Crystal	Symmetry	System	Functional	Calculated band-gap energy [eV]	lab value
GeH3F2NOS	P-1	at 0.5 GPa	HSE06+D3	7.00	-
O2 Ta1	I4_1/a	-	r2SCAN	0.69	O2 Ta1 (P42/mnm): band gap 0.3 eV (film, spectroscopic ellipsometry)
stannite Cu2HgGeS4	I-42m	+2% uniaxial strain along [100]	HSE06	1.11	unstrained Cu2HgGeS4 (high-temperature orthorhombic, Pmn21): band gap 1.6 eV
Mg1 Pb3 S3 Se1	R3m	+4.5% biaxial strain in the (0001) plane, other dimensions held	HSE06	1.25	-
As2 Ca1 O8 Ti1	C2/m	-	sX-LDA	3.89	-
Co1 Mn2 Nb1 O6	P1	-	HSE06	1.41	-
Pt1 S4 Zr1	P2/m	+0.5% uniaxial strain along [001]	optB88-vdW	0.73	-
N2 O5 Zr4	I4cm	+2% biaxial strain in the (110) plane	mTASK	3.44	-
ordered Si0.5Sn0.5	Pm-3m	-	HSE06	0.00	-
Al1 B2 Ga2 P5	R3m	+2% uniaxial strain along [0001], other dimensions held	r2SCAN	0.96	-
Ag1 Li1 P2 Sr2	P-6m2	-	DSH	1.29	-
Co2 Fe1 Sn1	P4/mmm	-0.8% biaxial strain in the (001) plane	PBEsol+DMFT	0.00	-